DFT results

crystal, symmetry, case, method, remark, result, expt.
Pb2TiCrO6, "P4/mmm, tetragonal", -, SevenNet-l3i5 (machine-learned potential), -, minimum optical phonon frequency ω_min at the Γ point (imaginary modes negative) -200.7 1/cm, -
ordered MoSe1.25Te0.75, "P3m1, trigonal", -, PBE+D3(BJ), -, computed band gap Eg 0.5 eV, -
FeRu, "R-3m, rhombohedral", -, DFT-PBEsol, not the ground state, volume 12 Å3/atom, -
ordered KI0.5Br0.5, "P4/mmm, tetragonal", -, DFT-PBE, -, computed band gap Eg 3.2 eV, -
cubic cadmium(II) selenide, "F-43m, cubic", -, GLLB-SC, -, hole effective mass mh* harmonically averaged over directions 0.235 m_e, CdSe (P63mc): hole mass = 0.6 m_e
Al10P8SbAs, Pm, -, PET-MAD-S 1.6+D3(BJ) (machine-learned potential), without LO-TO splitting, highest phonon wavenumber at q = 0 (without LO–TO splitting) 473 1/cm, -
fcc nickel, -, -, WC, -, magnetization M 0.6 μB per atom, "saturation moment per atom = 0.605 μB (0 K, absolute saturation)"
ZrTi3O8, C2/m, -1% biaxial strain in the (001) plane, DFT (LDA), -, largest Zr–ligand distance in the first coordination shell 2.061 angstrom; out-of-plane strain normal to (001) 1.267 %, -
LaRu3Si2, P6/mmm, -, DFT-PBEsol, -, volume 16 Å3/atom, LaRu3Si2 (P63/m): volume = 16.55 Å³/atom (diffraction)
Cs2CaZnBr6, "Fm-3m, cubic", -, HSE06@PBE, -, computed band gap Eg 3.7 eV, -
CoNi2Cu, "P2/m, monoclinic", -, EAM (force field), -, modulus of rigidity (Hill average) 75.69 GPa; VRH-averaged elastic modulus E 197.5 GPa; ν_VRH 0.304; longitudinal acoustic velocity (polycrystalline average) 5.496 km s⁻¹; shear sound speed (polycrystalline) 2.913 km s⁻¹; Debye temperature (elastic) 433.7 K, -
KGaHg2, "F-43m, cubic", -, DFT-PBEsol, -, electronic DOS in a window of about ±0.2 eV centered on the Fermi energy 0.423 states/eV per atom; average Fermi velocity 8.749 10⁵ m/s; stiffness matrix element C11 31.37 GPa; stiffness matrix element C12 26.40 GPa; stiffness matrix element C44 -4.86 GPa, -
InBP2, "P3m1, trigonal", [0001] axis strained uniaxially by +2%, DFT-r2SCAN, -, lattice parameter a 3.629 angstrom; lattice constant c 6.442 angstrom; ρ_calc 4.240 g cm⁻³; average nearest-neighbor distance ⟨dNN⟩ 2.147 angstrom; minimum first-shell distance around B 1.975 angstrom; largest B–ligand distance in the first coordination shell 2.189 angstrom, -
In3GaSe3S, P3m1, -1% biaxial strain in the (0001) plane, DFT-HSE06, -, computed band gap Eg 1.4 eV, -
ordered Mg0.5Zn0.5O, "P3m1, trigonal", -, rigid-ion Morse (force field), -, stiffness matrix element C44 40.83 GPa; ν_VRH 0.382; longitudinal acoustic velocity (polycrystalline average) 6.484 km s⁻¹; shear sound speed (polycrystalline) 2.837 km s⁻¹; Debye temperature (elastic) 418.5 K, -
Ga5N2Sb2As, "C2, monoclinic", -, DFT-PBEsol, doubtful, electronic DOS in a window of about ±0.2 eV centered on the Fermi energy 0.009 states/eV per atom, -
CsTaS3, "P6_3mc, hexagonal", biaxially strained by +2% in the (0001) plane, DFT-PBEsol, -, strain energy 2.496 meV per atom; mean biaxial stress (tension positive) 0.699 GPa, -
NbN (niobium(III) nitride), "I4_1md, tetragonal", -, DFT-PBEsol, -, minimum optical phonon frequency ω_min at the Γ point (imaginary modes negative) 223.0 1/cm, -
TiVSi4, "P2/c, monoclinic", [100] axis strained uniaxially by -2%, CHGNet 0.3.0 (machine-learned potential), -, strain energy 1.180 meV per atom; stress along the uniaxial loading direction (positive for tension) -1.660 GPa, -
MgHg3SeTe3, P4/mmm, -, MACE-MPA-0 (machine-learned potential), -, stiffness matrix element C44 13.98 GPa, -
ScGaSb2, "P3m1, trigonal", in the unit cell of AlGaSb2, DFT-HSE06, -, computed minimum direct band gap 1.451 eV, -
dicesium tin hexaiodide double perovskite, -, [111] axis strained uniaxially by -0.75%, HSE06@PBE, -, computed minimum direct band gap 0.949 eV, -
Cu5AgSn2, Pmm2, -, BLYP, -, formation energy per atom 0.1 eV per atom, -
Ga3P2As, "Imm2, orthorhombic", -, DFT-PBEsol, -, lattice parameter a 3.896 angstrom; unit cell dimension b 11.69 angstrom; lattice constant c 5.511 angstrom; ρ_calc 4.579 g cm⁻³; average nearest-neighbor distance ⟨dNN⟩ 2.368 angstrom, -